Simulation summary

Calculations on a neutral Te vacancy in CuGa2Te4 (P-42m) (28-atom cell) with BEEF-vdW yield a DOS within ~0.4 eV of E_F of 0.386 states/eV per atom.
With r²SCAN, we obtain for Ga₂InPt₃La₃ (Amm2, #38) a density ρ of 10.30 g/cc, a mean nearest-neighbour distance of 2.845 Å, a unit-cell parameter a of 4.167 Å, a b lattice parameter of 12.82 Å, a lattice constant c of 7.583 Å and a mean bond length at the Ga site for 12-fold coordination of 3.131 Å.
Calculations on the (101) surface of CdO (I4/mcm) (8.0 Å film) with LDA yield a theoretical lowest direct bandgap of 0.701 eV. In experiments on bulk CdO (rocksalt, Fm-3m), the smallest direct gap is 2.3 eV (optical band gap).
With HSE06, we obtain for the Sn_Al defect in Al₂C (P-3m1, #164) (1 in 18) a DOS within ~0.4 eV of E_F of 0.093 states/eV per atom.
Calculations on the Sc_Ti defect in Mo₄Ti (R-3m, #166) (1 in 7) with PBEsol yield a DOS within ~0.4 eV of E_F of 0.609 states/eV per atom.
With r²SCAN, we obtain for the Bi_S defect (next to 1 Sb) in a sheet of SbS₂ (1 in 20) (remark: doubtful) an EA of 4.6 eV.
Calculations on an ordered TiNiGe₀.₅Si₀.₅(010) slab (Pmc2₁, #26) (14.0 Å film) with vdW-DF-cx yield a theoretical energy gap of 0.0 eV.
With r2SCAN+SOC, we obtain for the C_N defect (site 3 of 5) in Ga₅InN₅Sb (P3m1, #156) (1 in 15) a ΔE_sub of 2.8 eV.
With mTASK, we obtain for the Co_Mg defect in orthorhombic MgSiN₂ (Pna2₁, #33) (1 in 8) a theoretical largest energy gap near the Fermi level of 2.878 eV and a theoretical energy gap between occupied and unoccupied states of 2.878 eV. As measured, undoped MgSiN2 (Pna21) has a band gap of 5.6 eV (X-ray emission and absorption).
Calculations on a Mn₄YSi₂(100) slab (Cmmm, #65) (9.6 Å film) with r²SCAN yield a specific surface energy of 2.6 J/m².
Calculations on Ga₂YLaO₆ (R32, #155) with LDA yield a theoretical energy gap of 3.9 eV.
With BLYP+D3(BJ), we obtain for the P_Te defect (next to 3 Cd and 1 Hg) in ordered Mg₀.₂Cd₀.₂Hg₀.₆Te (Cm, #8) (1 in 15) a theoretical energy gap between occupied and unoccupied states of 0.000 eV.
With PBEsol, we obtain for LiLa2AuO2Se2 (P-4m2) a theoretical energy gap of 1.2 eV.
With DD-r2SCANH, we obtain for the neutral Va_Nb defect in LuSi₂NbO₈ (I-4, #82) (48-atom cell) a theoretical largest energy gap near the Fermi level of 1.682 eV, a theoretical energy gap between occupied and unoccupied states of 0.000 eV, a total spin magnetic moment of the cell of 5 Bohr magnetons and a maximum local spin moment of 0.520 Bohr magnetons.
Calculations on the (010) surface of Fr2Tl3I5 (C2/m) (7.6 Å film) with HSE06 yield a theoretical lowest direct bandgap of 3.317 eV.
Calculations on W₄Ta₅ (I4/mmm, #139) with PET-OMAD-S (machine-learned potential) yield a formation energy per atom of -0.1 eV/atom.
With PBEsol, we obtain for a film, in (110) orientation, of AlCo₂Ru (about 8 Å thick, with Pt for the outermost Al) a mean nearest-neighbour distance of 2.461 Å, a distance between the outermost atomic planes of 6.150 Å and a shortest interatomic distance between a substituted site and the remainder of the film of 2.550 Å.
With HSE06, we obtain for the Se_Te defect in TiAu₃NaTe₄ (P-43m, #215) (25% Se) a unit-cell parameter a of 6.396 Å, a mean dopant-site bond length (CN = 5) of 2.630 Å and a ΔV_atom/V_atom of -4.936 %.
Calculations on Ti7Fe5Co (Cm) with PBEsol yield an average volume per atom of 13 Å^3/atom.
With MACE-MPA-0 (machine-learned potential), we obtain for wolframite NbInO₄ an average volume per atom of 13 Å^3/atom. When NbInO4 (P2/c) is measured, the volume is 11.96 Å³/atom (diffraction).
Calculations on Hg₃BeTe₄ (P-43m, #215) with WC (remark: doubtful: it includes the strain energy of another functional's geometry) yield a formation energy per atom of -0.2 eV/atom.
With PBEsol, we obtain for NiPdCoMn (P4₂/mmc, #131) a DOS within ~0.4 eV of E_F of 1.285 states/eV per atom, a degree of spin polarisation around E_F of -3.09 % and a maximum local spin moment of 3.125 Bohr magnetons.
Calculations on the Co_Ir defect in PdIrTi₆ (Pm-3, #200) (1 in 4) with LDA (remark: doubtful: it includes the strain energy of another functional's geometry) yield a ΔE_sub of 1.7 eV.
Calculations on a SnRbCl₃(100) slab (P2₁/m, #11) (10.9 Å film) with r²SCAN yield a specific surface energy of 0.1 J/m².